Calculated properties

- ScAsSe2Te, 2D sheet: DFT-LDA calculated VBM–CBM gap 1.14 eV
- MnCo7 (space group P4/mmm), -1.2% equibiaxial strain in (001): DFT (PBEsol) calculated VBM–CBM gap 0.00 eV
- GeSi2O6 (space group C2), +1.5% strain along the [010] axis, no transverse cell relaxation: DFT (PBEsol) calculated VBM–CBM gap 4.49 eV
- CsTlPb2F6 (space group R3): DFT (PBEsol) calculated VBM–CBM gap 3.41 eV
- TaNbSi2 (space group R-3m), at 12 GPa: optB88-vdW calculated VBM–CBM gap 0.00 eV
- SiO2 (space group C2): DFT (r2SCAN) calculated VBM–CBM gap 6.39 eV [measured: SiO2 (phase not stated): band gap = 9.0 eV (indirect)]
- W2N (space group P-31m), (0001) biaxial strain, ε_∥ = +2%, ε_⊥ = 0: DFT (PBE) calculated VBM–CBM gap 0.00 eV
- Hf2TiS3Se3 (space group Cm), -1.5% biaxial strain in the (001) plane: hybrid DFT (HSE06) calculated VBM–CBM gap 0.72 eV
- AuZn3 (space group Pm-3m), constrained to the AuCu3 lattice: PW91 calculated VBM–CBM gap 0.00 eV [measured: unstrained AuZn3 (primitive cubic, Pm-3n): band gap = 0 eV (a metal, no gap)]
- Cs2MnNiI6 (space group P-3m1): B3LYP calculated VBM–CBM gap 2.57 eV
- Ni (space group Fm-3m), +1.5% biaxial strain in the (001) plane: WC calculated VBM–CBM gap 0.00 eV [measured: unstrained Ni (Fm-3m): band gap = 0 eV (a metal, no gap)]
- Ba2ZrTiO6 (space group Amm2), +1% uniaxial strain along [100]: hybrid DFT (HSE06) calculated VBM–CBM gap 4.24 eV [measured: unstrained Ba2ZrTiO6 (alloy, Pm-3m): band gap = 3.3 eV (diffuse reflectance)]